Computed values

Cs$_{2}$Rh$_{2}$NiS$_{4}$ (space group No. 63)
functional: SCAN+rVV10
remark: doubtful: it includes the strain energy of another functional's geometry
energy relative to the Fmmm order: -10.54 meV/atom

Cd$_{6}$STe$_{5}$ (space group No. 12)
functional: MACE-MPA-0 (machine-learned potential)
volume: 28.7 Å³ per atom

Pb$_{5}$Se$_{4}$Te (space group No. 160)
functional: HSE
calculated band gap: 1.15 eV

Na$_{2}$GeN$_{2}$ (space group No. 12)
functional: r²SCAN
mean electron mass: 0.32 electron masses

TiCoSi (space group No. 189), -4.5% biaxial strain parallel to (10$\bar{1}$0)
functional: LAK
density of states within about 0.2 eV of the Fermi level: 0.687 states/eV per atom

CoSn (space group No. 12)
functional: HSE12
density of states within about 0.2 eV of the Fermi level: 0.317 states/eV per atom

CoI$_{3}$ (space group No. 12), +1.6% axial strain along [010] at fixed cross-section
functional: rev-vdW-DF2
remark: doubtful
hole mass (harmonic mean over directions): 1.513 m_e

La2YO2 (space group I4/mmm), +3.6% uniaxial strain along [100], other dimensions held
functional: r²SCAN
density of states within about 0.2 eV of the Fermi level: 1.039 states/eV per atom
energy relative to the unstrained cell: 9.868 meV/atom
uniaxial stress, positive in tension: 2.934 GPa

FeNiMn2O6 (space group R3), on the lattice of FeNiTi2O6
functional: GGA-PBEsol
remark: doubtful: the run may have ended in a false, metastable or unconverged electronic or spin state
net moment: 1.05 μB per atom

RhCo$_{3}$Ni$_{2}$Ga$_{6}$ (space group No. 139), +1.5% biaxial strain parallel to (110)
functional: r²SCAN
net moment: 0.28 μB per atom

In$_{6}$GaAs$_{2}$Sb$_{5}$ (space group No. 160)
functional: MACE-MPA-0 (machine-learned potential)
energy of formation: -0.13 eV per atom

YInAl$_{2}$O$_{6}$ (space group No. 8)
functional: HSE
calculated band gap: 4.37 eV

Pb$_{2}$P$_{2}$O$_{5}$ (space group No. 71)
functional: r²SCAN
volume: 19.5 Å³ per atom

Sc3GaO (space group C2/c)
functional: GGA-PBEsol
energy of formation: -1.49 eV per atom

Ti$_{4}$GaC$_{2}$O (space group No. 187)
functional: OFR2
energy of formation: -1.40 eV per atom

Ni$_{5}$GaSe$_{2}$ (space group No. 139)
functional: rVV10
calculated band gap: 0.00 eV

BaCaBiBr (space group No. 166), under uniaxial strain of -3% in the [1$\bar{1}$00] direction
functional: WC
hole mass (harmonic mean over directions): 1.078 m_e

orthorhombic GeS (space group No. 62), sheared by +1.8% between the [100] and [010] axes
functional: r²SCAN+rVV10
mean electron mass: 0.29 electron masses

FeIn$_{3}$ (space group No. 136), at the lattice parameters of RuIn$_{3}$
functional: GGA-PBEsol
density of states within about 0.4 eV of the Fermi level: 0.642 states/eV per atom
spin polarisation near the Fermi level: -24.37 %
largest spin moment on one atom: 1.356 μB

Ti$_{5}$Te$_{4}$ (space group No. 87)
functional: vdW-DF
density of states within about 0.2 eV of the Fermi level: 0.795 states/eV per atom

Ti$_{4}$FeRh (space group No. 123)
functional: GGA-PBEsol
density of states within about 0.2 eV of the Fermi level: 0.822 states/eV per atom

PtF$_{3}$ (space group No. 150)
functional: GGA-PBEsol
volume: 15.7 Å³ per atom

TaCu$_{3}$ (space group No. 225)
functional: MS-PBEl
density of states within about 0.2 eV of the Fermi level: 0.365 states/eV per atom
mean Fermi velocity: 4.696 10⁵ m/s

NiZnC$_{6}$N$_{6}$ (space group No. 225)
functional: MACE-MPA-0 (machine-learned potential)
bulk modulus: 60 GPa

rutile VO$_{2}$ (space group No. 136)
functional: MACE-MPA-0 (machine-learned potential)
volume: 10.3 Å³ per atom
experiment: volume 9.77 Å³/atom (diffraction)

Mn$_{2}$CuPdNi$_{2}$ (space group No. 123), under an applied pressure of 4 GPa
functional: r²SCAN
lattice constant a: 2.950 Å
lattice constant c: 8.551 Å
density: 8.862 g/cm³
mean distance to the nearest neighbour: 2.497 Å
mean distance from the Cu site to its 12 nearest neighbours: 2.567 Å

HfSnTe4 (space group No. 164), at a pressure of 8 GPa
functional: DFT-LDA
calculated band gap: 0.00 eV

LiZrRhGe (space group No. 216)
functional: PET-OMAD-S (machine-learned potential)
lowest optical phonon at the zone centre (negative if imaginary): 171.6 cm⁻¹

Ti$_{2}$IrSi$_{2}$ (space group No. 127)
functional: r²SCAN
lattice constant a: 6.103 Å
lattice constant c: 3.912 Å
density: 7.843 g/cm³
mean distance to the nearest neighbour: 2.461 Å

SbAsTe3 (space group C2/m)
functional: r²SCAN+rVV10
remark: doubtful: it includes the strain energy of another functional's geometry
energy of formation: -0.05 eV per atom

BaFeRhO$_{6}$ (space group No. 149), under an applied pressure of 3 GPa
functional: BLYP
remark: doubtful
density of states within about 0.2 eV of the Fermi level: 0.258 states/eV per atom
spin polarisation near the Fermi level: 48.35 %
largest spin moment on one atom: 1.921 μB

WNi2 (space group C2/m)
functional: GGA-PBEsol
elastic Debye temperature: 398.2 K